First-principles data

Sr2Sn (Fm-3m) by r2SCAN+rVV10 → magnetic moment per atom 0.00 Bohr magnetons per atom
As2O3 (arsenious oxide) (C2) by r2SCAN+D4 → V/N 16.8 Å³ per atom [measured: As2O3 (P21/c): volume = 15.30 Å³/atom (diffraction)]
LiBO2 (P21/c) by r2SCAN meta-GGA → magnetic moment per atom 0.00 Bohr magnetons per atom
BaCo2O4 (Cmc2_1) by r2SCAN+U → V/N 15.1 Å³ per atom
Rb2Sr2NF3 (R-3m) by HSE06 hybrid DFT → calculated VBM–CBM gap 1.99 eV
calcium metagermanate perovskite (Pnma) by r2SCAN meta-GGA → shear modulus G 116 GPa, elastic modulus 292 GPa [measured: shear modulus = 109.5 GPa (ultrasonic interferometry with synchrotron X-rays)]
Pb2ZnF6 (Cm) by HSE06 hybrid DFT → E_f -2.41 eV/atom
BaTe (barium monotelluride) (P6_3/mmc) by DFT (PBE) → E_f -1.78 eV/atom [measured: BaTe (Fm-3m): formation enthalpy = -1.4 eV/atom (298 K)]
Hf2CO2 (P-3m1) by HSE06 hybrid DFT → calculated VBM–CBM gap 1.55 eV
BaAg2SiS4 (I222) by r2SCAN+rVV10 → V/N 22.6 Å³ per atom
CsVF3 (P6_3/mmc) by r2SCAN+U → E_f -3.02 eV/atom
Li2Pb2S3 (C2/c) by r2SCAN+rVV10 → V/N 23.3 Å³ per atom
LiBaSb (P-6m2) by r2SCAN meta-GGA → V/N 32.3 Å³ per atom [measured: LiBaSb (P63/mmc): volume = 31.22 Å³/atom (293 K, diffraction)]
Li3Lu3C2Cl4 (P-3m1) by r2SCAN meta-GGA → magnetic moment per atom 0.00 Bohr magnetons per atom
Li3Y3Sb4 (I-43d) by HSE06 hybrid DFT → calculated Eg (direct) 0.71 eV
ZnNi3Fe2O8 (Cm) by r2SCAN meta-GGA → crystallographic density Dx 5.69 g/cm³, cohesive energy 4.79 eV/atom, density of states at the Fermi energy 0.172 per eV per atom